First-principles data

Cd2 Mg1 S1 Se2 (Cmc21), Bi_Se center, 1 out of 12 | r²SCAN (remark: doubtful) | calculated widest band gap in the vicinity of the Fermi level: 0.463 eV
wattersite (CrHg5O6) | DD-RSH-CAM | calculated widest band gap in the vicinity of the Fermi level: 2.209 eV | calculated E_LUMO − E_HOMO: 2.209 eV
rutile-like cobalt dicyanamide, Al_Co center, 1 out of 4 | GGA-PBEsol | calculated widest band gap in the vicinity of the Fermi level: 0.542 eV | calculated E_LUMO − E_HOMO: 0.000 eV
Cl6 Li1 Na2 Tl1 (R3) | DD-r2SCANH (remark: doubtful) | calculated widest band gap in the vicinity of the Fermi level: 5.587 eV
Cl6 Li2 Te1 (P-31m), neutral V_Cl center, simulation box of 27 atoms | HSE06+D3(BJ) (remark: doubtful) | calculated widest band gap in the vicinity of the Fermi level: 1.627 eV
ordered Sn0.4Ge0.6S0.2Te0.8 (Cm) | HSE06 | calculated widest band gap in the vicinity of the Fermi level: 0.797 eV | calculated E_LUMO − E_HOMO: 0.797 eV
B1 magnesium oxide, As_Mg center, 1 out of 27 | DD-RSH-CAM | calculated widest band gap in the vicinity of the Fermi level: 3.773 eV | calculated E_LUMO − E_HOMO: 2.186 eV | net magnetic moment of the simulation cell (spin only): 1 μB | maximum local spin moment: 0.398 μB [observed: undoped MgO (rock-salt, Fm-3m): band gap = 8.0 eV (approximate value)]
B1 Na1 O4 Ti1 (I-4), Cd_Na center, 1 out of 5 | DD-r2SCANH | calculated widest band gap in the vicinity of the Fermi level: 4.067 eV | calculated E_LUMO − E_HOMO: 2.585 eV | net magnetic moment of the simulation cell (spin only): 1 μB | maximum local spin moment: 0.352 μB
scandium aluminate perovskite (Pnma), C_O center (site 1 of 2), dopant: C, 8.33% | HSE06 | calculated widest band gap in the vicinity of the Fermi level: 1.749 eV | calculated E_LUMO − E_HOMO: 1.677 eV | net magnetic moment of the simulation cell (spin only): 2 μB
ordered In0.1Al0.9Sb (P1), Ti_Al center (site 9 of 9), 1 out of 18 | DD-RSH-CAM | calculated widest band gap in the vicinity of the Fermi level: 1.297 eV | calculated E_LUMO − E_HOMO: 1.297 eV | net magnetic moment of the simulation cell (spin only): 1 μB | maximum local spin moment: 0.985 μB
Ba2 O3 Zn1 (C2/c) | GAM | calculated widest band gap in the vicinity of the Fermi level: 3.191 eV | calculated E_LUMO − E_HOMO: 3.191 eV
CdHgZnS3 (P1), neutral S vacancy (site 4 of 4), 24-atom cell | HSE06@PBE | calculated widest band gap in the vicinity of the Fermi level: 1.499 eV | calculated E_LUMO − E_HOMO: 1.499 eV
Ba2CuWO6 (I4/mmm), neutral Ba vacancy, 30-atom cell | r2SCAN+D3(BJ)-ATM (remark: doubtful: the moment doesn't fit the electron count, so bands are partly filled on this k-mesh) | calculated widest band gap in the vicinity of the Fermi level: 1.335 eV | calculated E_LUMO − E_HOMO: 0.000 eV
CrGaF4 (C2/c), Pb substituting for Ga, 1 in 6 | GGA-PBEsol | calculated widest band gap in the vicinity of the Fermi level: 0.616 eV | calculated E_LUMO − E_HOMO: 0.000 eV
Ag1 Al1 Sn1 Te4 (I-4) | r2SCAN50 | calculated widest band gap in the vicinity of the Fermi level: 3.370 eV | calculated E_LUMO − E_HOMO: 3.370 eV
CdI2-type hafnium diselenide, Te_Hf center, dopant: Te, 11.1% | optB88-vdW | calculated widest band gap in the vicinity of the Fermi level: 0.704 eV | calculated E_LUMO − E_HOMO: 0.704 eV [observed: undoped HfSe2 (1T octahedral layered, P-3m1): band gap = 1.13 eV]
Sc2ZnSnN4 (Pm), Mg substituting for Zn, 1 in 4 | DD-r2SCANH | calculated widest band gap in the vicinity of the Fermi level: 2.381 eV | calculated E_LUMO − E_HOMO: 2.381 eV
scandium(III) sulfide (Sc2S3) (Fddd), Si_S center (site 2 of 2), 1 out of 24 | DSH | calculated widest band gap in the vicinity of the Fermi level: 1.313 eV | calculated E_LUMO − E_HOMO: 1.313 eV | net magnetic moment of the simulation cell (spin only): 2 μB | maximum local spin moment: 0.434 μB [observed: undoped Sc2S3 (Fddd): band gap = 2.53 eV (powder, diffuse reflection spectroscopy)]
Hf1 S6 Sn1 Ti1 (P3m1) | GGA-PBEsol | calculated widest band gap in the vicinity of the Fermi level: 0.432 eV | calculated E_LUMO − E_HOMO: 0.432 eV
rhombohedral bismuth ferrite, Ta_Bi center, 1 out of 8 | mBEEF | calculated widest band gap in the vicinity of the Fermi level: 1.422 eV | calculated E_LUMO − E_HOMO: 0.000 eV
CZTS (Cu2ZnSnS4) (I-42m) | CAM-B3LYP | calculated widest band gap in the vicinity of the Fermi level: 3.839 eV | calculated E_LUMO − E_HOMO: 3.839 eV
pyrite-type GeN2 (Pa-3), B substituting for N, 1 in 16 | r2SCAN+D3(BJ) | calculated widest band gap in the vicinity of the Fermi level: 1.834 eV | calculated E_LUMO − E_HOMO: 0.000 eV
As1 Au1 K1 Rb1 (Ama2) | GGA-PBEsol | calculated widest band gap in the vicinity of the Fermi level: 0.947 eV | calculated E_LUMO − E_HOMO: 0.947 eV
In1 Nb1 O3, neutral V_In center in a sheet, simulation box of 30 atoms | HSE06 (remark: doubtful) | calculated widest band gap in the vicinity of the Fermi level: 1.659 eV